Computed values

Crystal & Space group & System & Functional & Remark & Result & experiment \\
\hline
Sn₃PtS₈ & P3̄m1 & - & PBE+rVV10L & - & m_e* 0.56 m_0 & - \\
Tl₂Ga₂SbBi₃ & Pm & using the In₂Ga₂SbBi₃ cell parameters & DFT-PBEsol & doubtful: the k-mesh, or the interpolation on it, may be too coarse & near-Fermi-level density of states (DOS, window half-width ≈ 0.2 eV) 0.344 states/eV per atom & - \\
BaSrZr₂O₆ & Imm2 & - & DFT-PBEsol & - & m_e* 0.67 m_0 & - \\
NdGaO₃ & Pm3̄m & - & revPBE & - & theoretical VBM–CBM gap 0.00 eV & NdGaO3 (Pnma): band gap = 3.8 eV (single crystal) \\
SrIBr & P4/nmm & - & DFT-r2SCAN & - & theoretical direct band gap 3.676 eV & SrIBr (Pnma): optical gap = 5.7 eV (78 K) \\
ordered Mg₀.₇₅Cd₀.₂₅F₂ & P2/m & - & DFT-PBEsol & - & ΔE vs. Pmmm order -12.42 meV atom⁻¹ & - \\
Cd4Te3Se & P-43m & +1% biaxial strain in the (111) plane & DFT-PBE & - & theoretical VBM–CBM gap 0.40 eV & - \\
RhNi₂Ag & P3m1 & - & DFT-PBEsol & - & mean atomic volume 13.0 Å3/atom & - \\